Calculated properties

Compound	Symmetry	System	experimental value	Theory	Remark	Result
Heusler HfPd2Sn	-	-	-	MACE-MPA-0 (machine-learned potential)	-	V/N 18 Å³ per atom
GeSi5(010) slab	P2/c	10.9 Å film with H-terminated surfaces	-	DFT (r2SCAN)	-	calculated band gap 1.4 eV
Ag2TeI6	P-31m	-	-	PBEsol+D3(BJ)	-	calculated band gap 1.2 eV
K2MgSnTe4	I-42m	-	-	SOGGA	-	Debye temperature derived from elastic moduli 167.9 K
In5P2AsSb2	Cm	neutral H interstitial, 30-site supercell, all Δμ = 0 relative to the elemental phases	-	DFT (PBEsol)	doubtful: it includes the strain energy of another functional's geometry	formation enthalpy 1.1 eV
Ti5Sn2	C2/m	vanadium on the Ti site (site 1 of 3), 1/20 substitution	-	MACE-MPA-0 (machine-learned potential)	-	substitution energy 0.5 eV
Hf4ZrS10	P-3m1	Sn substituting for Hf (site 2 of 2), 1 in 12	-	DFT (LDA)	-	calculated largest energy gap near the Fermi level 0.265 eV; calculated E_LUMO − E_HOMO 0.265 eV
Hf4ZnGa(101) slab	P4/mcc	thickness t = 6.1 Å	-	rev-vdW-DF2	doubtful: it includes the strain energy of another functional's geometry	surface energy γ 2.0 J m⁻²
Ga3Al3PAs5	Pmm2	neutral Ga antisite on the As site (next to 4 Al), 24 atoms/cell	-	DD-RSH-CAM	doubtful: the moment doesn't fit the electron count, so bands are partly filled on this k-mesh	calculated largest energy gap near the Fermi level 0.311 eV; calculated E_LUMO − E_HOMO 0.000 eV; total magnetization of the cell 1.5 μ_B; largest local spin magnetic moment μ_spin 0.273 μ_B
Sc4GeAsTe2	P2/m	neutral Ge antisite on the Sc site (next to 1 As, 2 Ge and 3 Te), 32 atoms/cell	-	hybrid DFT (HSE06)	-	electronic density of states near the Fermi level (within about 0.4 eV) 0.237 states/eV per atom
Ti3Ru2(101) slab	P4/mmm	thickness t = 11.9 Å	-	DFT (PBEsol)	-	surface energy γ 2.9 J m⁻²
Ga3Al2P4Sb(010) slab	Imm2	thickness t = 4.0 Å	-	DFT (LDA)	-	CBM depth below vacuum 4.0 eV
Sr3CaRu2O9	P2_1/c	Ba on the Sr site (site 3 of 3), 1/12 substitution	-	hybrid DFT (HSE06)	not the ground state	calculated largest energy gap near the Fermi level 1.925 eV; calculated E_LUMO − E_HOMO 1.925 eV; total magnetization of the cell 24 μ_B; largest local spin magnetic moment μ_spin 2.130 μ_B
VB3(11-20) slab	R-3m	thickness t = 7.3 Å	-	r2SCAN+D3(BJ)	-	vacuum work function 4.9 eV
Ba2SrSb2	P-3m1	(10-11) surface, 12.3 Å film	-	DFT (PBEsol)	-	calculated band gap 0.8 eV
Ca2Pd2Bi	-	(100) slab, ≈8-Å-thick layer with the outermost Ca substituted by Ba, indices in the ordered crystal's lattice basis	-	rev-vdW-DF2	doubtful	electronic density of states near the Fermi level (within about 0.2 eV) 0.416 states/eV per atom
Sc4BiS3	Pmmm	-	-	vdW-DF-cx	doubtful: it includes the strain energy of another functional's geometry	formation energy from the elements -1.8 eV/atom
CeCuOTe	P4/nmm	-	-	hybrid DFT (HSE06)	doubtful	calculated band gap 1.9 eV
Mo3VSe3Te5	P3m1	-	-	hybrid DFT (HSE06)	-	electronic density of states near the Fermi level (within about 0.4 eV) 0.103 states/eV per atom; spin polarization near EF 19.12 %; largest local spin magnetic moment μ_spin 1.574 μ_B
Cu3Au-type PtCu3	-	Li on the Cu site, 1/24 substitution	-	DFT (PBEsol)	-	electronic density of states near the Fermi level (within about 0.4 eV) 0.480 states/eV per atom
Zn2TiO4	P4322	As substituting for Zn (6-fold site), 1 in 8	-	PBEsol+DMFT	-	largest screened d-shell local moment in the paramagnetic phase 0.865 μ_B; largest instantaneous d-electron local moment 1.380 μ_B
Mg6LaSc	P4/mmm	neutral Mg vacancy (next to 2 La, 10 Mg and 2 Sc), 32-site supercell, all Δμ = 0 relative to the elemental phases	-	DFT (r2SCAN)	-	formation enthalpy 1.1 eV
HfMn4In	F-43m	neutral In vacancy, 24-site supercell, all Δμ = 0 relative to the elemental phases	-	PET-OMat-S (machine-learned potential)	-	formation enthalpy 2.8 eV
Pt4Cu3Al3	P1	neutral Cu vacancy (next to 2 Al, 4 Cu and 5 Pt), 30-atom cell	-	hybrid DFT (HSE06)	-	electronic density of states near the Fermi level (within about 0.4 eV) 0.314 states/eV per atom
sodium ozonide (NaO3)	Imm2	-	-	hybrid DFT (HSE06)	doubtful: it includes the strain energy of another functional's geometry	formation energy from the elements -0.4 eV/atom
Sc3PdAg3O8	C2/m	Cu on the Ag site (site 2 of 2), 1/6 substitution	-	DFT (PBEsol)	-	calculated largest energy gap near the Fermi level 0.733 eV; calculated E_LUMO − E_HOMO 0.733 eV
Zn3Se2Te	P3m1	neutral Cu interstitial, 24-site supercell, all Δμ = 0 relative to the elemental phases	-	DFT (r2SCAN)	-	formation enthalpy 2.6 eV
Ti4Ta3CrN6	C2/m	-	-	DFT (PBEsol)	-	formation energy from the elements -1.4 eV/atom
scandium oxide (Sc2O3)	R-3c	-	Sc2O3 (Ia-3): optical gap = 5.65 eV (polycrystal, Tauc analysis of the UV absorption edge)	revTPSS	-	calculated band gap 4.3 eV
CoPdSi(100) slab	P4/nmm	thickness t = 10.5 Å	-	r2SCAN+rVV10	-	magnetic moment 0.1 μB/atom
Rb2CaThSe4	P2/m	Ce on the Th site, 1/4 substitution	-	SevenNet-0 (machine-learned potential)	-	substitution energy 0.5 eV
GdBiO3	Cm	-	GdBiO3 (fluorite-type cubic, Fm-3m): band gap = 2.25 eV (powder, UV-Vis diffuse reflectance)	hybrid DFT (HSE06)	-	calculated largest energy gap near the Fermi level 4.143 eV; calculated E_LUMO − E_HOMO 4.143 eV; largest local spin magnetic moment μ_spin 6.922 μ_B